Computed values

1. trigonal Zr5NbN6 (zirconium niobium nitride) (P-3m1): r²SCAN ΔH_f -1.85 eV per atom
2. tetragonal KAg2PS4 (I-42m), at 4 GPa: PET-MAD-S 1.6 (machine-learned potential) V/N 20.7 Å³/atom [measured: KAg2PS4 (I-42m) at ambient pressure: volume 22.56 Å³/atom (diffraction)]
3. hexagonal intermetallic LaCu3Pt2 (P6/mmm), uniaxial strain ε = -1.6% along [1-100]: r²SCAN length of lattice vector a 5.192 Å, c 4.256 Å, mass density 11.88 g cm⁻³, mean distance to the closest neighbouring atom 2.661 Å, smallest first-neighbour distance of platinum 2.599 Å, largest Pt–ligand distance in the first coordination shell 2.613 Å
4. monoclinic WNbS3Se (Pm): PBE+D3(BJ) (remark: doubtful) density of states within about 0.4 eV of the Fermi energy 0.441 states/eV per atom
5. orthorhombic HfSi2 (hafnium silicide) (Immm): SevenNet-l3i5 (machine-learned potential) (remark: doubtful: it relaxed to a cell whose proportions differ from the given one's by over 8%) lowest ω_opt(Γ) (< 0 if imaginary) 196.8 cm^-1
6. monoclinic Cs4Rb2Mn2O7 (cesium rubidium manganese oxide) (P21/c): PBE+U V/N 23.8 Å³/atom
7. β-quartz GeO2 (P6222): PBE+D3 V/N 16.9 Å³/atom [measured: GeO2 (P42/mnm): volume 9.22 Å³/atom (diffraction)]
8. SnGe3Te4 (Cm): GGA-PBEsol V/N 27.2 Å³/atom
9. rhombohedral B2NP (R3m): GGA-PBE V/N 8.9 Å³/atom
10. Ga6InN7 (R-3m): PET-OMat-S (machine-learned potential) single-crystal elastic constant C44 107.2 GPa, Poisson's ratio (Hill) 0.240, v_L (polycrystal) 6.909 km/s, speed of sound (shear waves, polycrystal) 4.040 km/s, Debye temperature Θ_D from the average sound velocity 614.2 K
11. Ta2W3 (C2/m): AM05 V/N 16.3 Å³/atom
12. tetragonal intermetallic RhCoAl2 (P4/mmm), uniaxial strain ε = -0.75% along [100]: GGA-PBE V/N 12.6 Å³/atom
13. rutile HfO2: revTPSS calculated lowest direct band-gap energy E_dir 4.086 eV [measured: HfO2 (monoclinic, P21/c): smallest direct gap 5.61 eV (powder, 300 K, diffuse reflectance)]
14. orthorhombic TiV2NbO8 (titanium vanadium niobium oxide) (Pmmm): SCAN (remark: doubtful: it includes the strain energy of another functional's geometry) ΔH_f -2.92 eV per atom
15. hexagonal KSnP (potassium tin phosphide) (P63mc): PET-OMAD-S+D3(BJ) (machine-learned potential) V/N 27.2 Å³/atom
16. CrOBr, sheet, on the lattice of CrOCl: HSE valence band maximum below the vacuum level 6.91 eV